First-principles data

| formula | symmetry | system | method | computed band gap [eV] | measured |
|---|---|---|---|---|---|
| sodium sulfhydrate (NaHS) | P2_1/m | - | optB88-vdW | 3.26 | - |
| KRhTe2 | P-3m1 | - | HSE06 | 0.96 | - |
| FrRb2Ag3Bi2 | R-3m | - | DD-r²SCANH | 1.80 | - |
| BiInS3 | P2_1/m | +1.6% biaxial strain in the (010) plane, other dimensions held | DD-RSH-CAM | 2.13 | BiInS3 (Pnma): band gap = 1.3 eV (film, 500 nm, optical absorption) |
| CsTbS2 | P6_3/mmc | - | HSE06 | 2.93 | - |
| MgPd2Al | Fm-3m | - | HSE03 | 0.00 | - |
| Sc2CS | R-3m | on the lattice of Sc2NS | HSE06 | 0.00 | - |
| SiMoO5 | C2/c | - | HSE06 | 3.07 | - |
| Mg3Zn3S2Se4 | Cm | -1% uniaxial strain along [010] | r²SCAN+SOC | 2.43 | - |
| Cu2In2Sn | P-3m1 | - | LDA (VWN) | 0.00 | - |
| Sr4SbAs | P4/mmm | - | HSE12 | 0.00 | - |
| Ag2H6P2IBr | Pm | - | HSE06 | 3.45 | - |
| CuRh3Al4 | Pmmm | - | HSE06 | 0.00 | - |
| CuAg | P-3m1 | - | optPBE-vdW | 0.00 | - |
| Tl2GeS | I-42d | - | BEEF-vdW | 0.00 | - |
| Pb2ZnS3 | Immm | - | mBEEF | 0.46 | - |
| B2 MnRh | - | +2.4% biaxial strain in the (110) plane | HSE06 | 0.00 | - |
| Sb2Se2Te | R3m | - | HSE06+D3(BJ) | 0.44 | - |
| ordered SnSe1.75S0.25 | R3m | - | r²SCAN | 0.65 | - |
| Pt8Ag | I4/mmm | - | HSE06 | 0.00 | - |
| Al4PAsSb2 | R3m | +2.4% shear strain between [1-100] and [11-20] | HSE06 | 1.04 | - |
| scheelite-type scandium orthovanadate | I4_1/a | - | mBEEF | 2.77 | ScVO4 (I41/amd): optical gap = 3.49 eV (77 K, lowest band of the luminescence excitation spectrum) |
| Zr3O4 | I4/mmm | - | PBEsol | 0.00 | - |
| Rb2H2Te | C2/c | +1.6% biaxial strain in the (100) plane, other dimensions held | HSE06 | 3.74 | - |